First-principles data

Calculations on Cs2PdTe2 (Pbam, no. 55) with DFT-r2SCAN yield a lattice constant a of 7.002 Å, a lattice constant b of 13.43 Å and a lattice constant c of 4.099 Å.
Calculations on Hg substituting for Zn in Sr3Cu2Zn2Sb4 (P-3m1) (1 in 6) with DFT-r2SCAN yield a lattice constant a of 4.536 Å, a lattice constant c of 16.58 Å, a mean distance from the doped site to its 4 nearest neighbours of 2.868 Å and a change in volume per atom of 0.965 %.
Calculations on TiTa (P4/mmm, no. 123) with DFT-r2SCAN yield a lattice constant a of 4.660 Å and a lattice constant c of 6.470 Å.
Calculations on Zn6S5Se (R3) with DFT-HSE06 yield a lattice constant a of 6.693 Å, a lattice constant c of 19.00 Å, a density of 4.268 g/cm³, a mean distance to the nearest neighbour of 2.358 Å and a mean distance from Zn to its 4 nearest neighbours of 2.370 Å.
Calculations on a Te_{Sb} center in Th3P4-type Th3Sb4 (1 out of 16) with DFT-r2SCAN yield a lattice constant a of 9.466 Å, a mean distance from the doped site to its 9 nearest neighbours of 3.405 Å and a change in volume per atom of 0.028 %.
Calculations on GaAl4P2As3 (I-4m2, no. 119) with DFT-HSE06 yield a lattice constant a of 3.959 Å, a lattice constant c of 27.98 Å, a density of 3.518 g/cm³, a mean distance to the nearest neighbour of 2.417 Å and a shortest distance between two atoms of 2.387 Å.
Calculations on ZrTiAs2 (P-3m1, no. 164) with DFT-PBEsol yield a lattice constant a of 3.695 Å, a lattice constant c of 12.39 Å, a density of 6.548 g/cm³, a mean distance to the nearest neighbour of 2.595 Å and a shortest distance between two atoms of 2.526 Å.
With DFT-r2SCAN, we obtain for Rb2CaThSe4 (P2/m, no. 10) a lattice constant a of 7.495 Å, a lattice constant b of 4.386 Å and a lattice constant c of 8.330 Å.
With r²SCAN+rVV10, we obtain for a Bi_{Zr} center in ZrWMo2S8 (P3m1, no. 156) (1 out of 4) a lattice constant a of 3.265 Å, a lattice constant c of 24.90 Å, a mean distance from the doped site to its 6 nearest neighbours of 2.682 Å and a change in volume per atom of 0.408 %.
Calculations on a Ni_{Sn} center in NiAs-type SnCu (1 out of 16) with DFT-r2SCAN yield a lattice constant a of 4.092 Å, a lattice constant c of 5.014 Å, a mean distance from the doped site to its 6 nearest neighbours of 2.588 Å and a change in volume per atom of -2.215 %.
With DFT-r2SCAN, we obtain for a Ge_{Ga} center (site 4 of 4) in In3Ga4P7 (R3m, no. 160) (1 out of 12) a lattice constant a of 4.009 Å, a lattice constant c of 68.54 Å and a change in volume per atom of 0.657 %.
Calculations on an Al_{Hg} center in Mg2HgZnTe4 (P-4m2, no. 115) (1 out of 4) with DFT-r2SCAN yield a lattice constant a of 4.557 Å, a lattice constant c of 12.64 Å, a mean distance from the doped site to its 4 nearest neighbours of 2.644 Å and a change in volume per atom of -0.264 %.
With DFT-r2SCAN, we obtain for a Cd_{Ge} center in tetragonal molybdenum digermanide (with 5.56% cadmium) a lattice constant a of 3.324 Å, a lattice constant c of 8.297 Å, a mean distance from the doped site to its 10 nearest neighbours of 2.786 Å and a change in volume per atom of 1.554 %.
With DFT-r2SCAN, we obtain for an Al_{Ge} center (site 5 of 5) in Sn3Ge5Si4 (Cm, no. 8) (1 out of 15) a lattice constant a of 15.21 Å, a lattice constant b of 4.103 Å, a lattice constant c of 9.837 Å, a mean distance from the doped site to its 4 nearest neighbours of 2.503 Å and a change in volume per atom of 0.108 %.
Calculations on AlB2PAs2 (Imm2, no. 44) with DFT-r2SCAN yield a lattice constant a of 3.519 Å, a lattice constant b of 10.56 Å, a lattice constant c of 5.097 Å, a density of 4.022 g/cm³, a mean distance to the nearest neighbour of 2.077 Å and a shortest distance between two atoms of 1.984 Å.
Calculations on InMnVF6 (P312, no. 149) with DFT-r2SCAN yield a lattice constant a of 5.489 Å and a lattice constant c of 5.725 Å.
With DFT-r2SCAN, we obtain for Mo substituting for Ta in TaO (Pm-3m) (1 in 12) a lattice constant a of 4.203 Å, a mean distance from the doped site to its 4 nearest neighbours of 2.126 Å and a change in volume per atom of -0.412 %.
With DFT-r2SCAN, we obtain for a Sb_{Ti} center in Rb2Cu2TiS4 (P42/mcm, no. 132) (1 out of 4) a lattice constant a of 5.639 Å, a lattice constant c of 13.29 Å, a mean distance from the doped site to its 4 nearest neighbours of 2.509 Å and a change in volume per atom of 1.710 %.
With DFT-r2SCAN, we obtain for K2WCl4Br2 (I4/m, no. 87) a lattice constant a of 6.922 Å and a lattice constant c of 10.55 Å.
With DFT-r2SCAN, we obtain for a Fe_{Ni} center (site 2 of 4) in Pd3Ni7 (P-6m2, no. 187) (with 14.3% iron) a lattice constant a of 2.596 Å, a lattice constant c of 20.94 Å, a mean distance from the doped site to its 12 nearest neighbours of 2.546 Å and a change in volume per atom of 0.627 %.
Calculations on an In_{Si} center in Rh2CuSi (P4/mmm, no. 123) (1 out of 8) with DFT-r2SCAN yield a lattice constant a of 2.923 Å, a lattice constant c of 6.017 Å, a mean distance from the doped site to its 8 nearest neighbours of 2.609 Å and a change in volume per atom of 1.969 %.
Calculations on Ti2NiZn5 (I4/mmm, no. 139) with DFT-r2SCAN yield a lattice constant a of 3.862 Å and a lattice constant c of 14.86 Å.
With DFT-r2SCAN, we obtain for an O_{N} center in Al2NP (Pmc21, no. 26) (1 out of 16) a lattice constant a of 3.494 Å, a lattice constant b of 6.034 Å, a lattice constant c of 5.611 Å, a mean distance from the doped site to its 4 nearest neighbours of 2.030 Å and a change in volume per atom of 0.283 %.
Calculations on a Fe_{Cu} center in CuCr2Te4 (I41/amd, no. 141) (1 out of 4) with DFT-r2SCAN yield a lattice constant a of 7.959 Å, a lattice constant c of 11.24 Å, a mean distance from the doped site to its 4 nearest neighbours of 2.586 Å and a change in volume per atom of 1.272 %.
With r²SCAN+D3(BJ), we obtain for Ti substituting for Ga in GaS (R-3m) (1 in 14) a lattice constant a of 3.609 Å, a lattice constant c of 23.08 Å, a mean distance from the doped site to its 4 nearest neighbours of 2.414 Å and a change in volume per atom of 0.524 %.
Calculations on Cs2Rh2NiS4 (Fmmm, no. 69) with DFT-PBEsol yield a lattice constant a of 5.834 Å, a lattice constant b of 10.23 Å, a lattice constant c of 14.81 Å, a density of 4.948 g/cm³, a mean distance to the nearest neighbour of 2.493 Å and a shortest distance between two atoms of 2.191 Å.
Calculations on a Pb_{Mg} center in SrMgAu5 (I-4m2, no. 119) (1 out of 4) with DFT-r2SCAN yield a lattice constant a of 7.262 Å, a lattice constant c of 5.467 Å, a mean distance from the doped site to its 10 nearest neighbours of 3.021 Å and a change in volume per atom of 2.063 %.
With DFT-r2SCAN, we obtain for Ta4AlGe (I422, no. 97) a lattice constant a of 6.287 Å and a lattice constant c of 5.113 Å.
Calculations on Y2ZnSnN4 (Pm, no. 6) with DFT-PBEsol yield a lattice constant a of 4.718 Å, a lattice constant b of 3.732 Å, a lattice constant c of 7.051 Å, a density of 5.590 g/cm³, a mean distance to the nearest neighbour of 2.132 Å and a mean distance from Sn to its 5 nearest neighbours of 2.210 Å.
Calculations on La substituting for Mo in 2H-MoTe2 (P63/mmc) (1 in 8) with r²SCAN+rVV10 yield a lattice constant a of 3.636 Å, a lattice constant c of 14.18 Å, a mean distance from the doped site to its 6 nearest neighbours of 3.013 Å and a change in volume per atom of 5.318 %.
With DFT-r2SCAN, we obtain for ZrPtSi (Pnma, no. 62) a lattice constant a of 6.629 Å, a lattice constant b of 3.914 Å and a lattice constant c of 7.566 Å. Experiment gives it a = 6.597, b = 3.902, c = 7.539 Å (quoted from experiment, on the paper's own axes).
With DFT-r2SCAN, we obtain for magnesium germanide (P31m, no. 157) a lattice constant a of 7.075 Å and a lattice constant c of 4.125 Å.